Computed values

At the SCAN level, vacancy-ordered double perovskite cesium hexabromostannate(IV) shows a volume of 36.1 A^3/atom.
According to revPBE+D3, 2H-stannic sulfide has a volume of 21.7 A^3/atom.
At the SCAN level, antifluorite disodium selenide shows a volume of 25.5 A^3/atom. In experiments on it, the volume is 26.31 Å³/atom (diffraction).
According to PBE+D3, fluorite-type AuIn2 has a volume of 23.8 A^3/atom. Experiment gives it a volume of 22.91 Å³/atom (diffraction).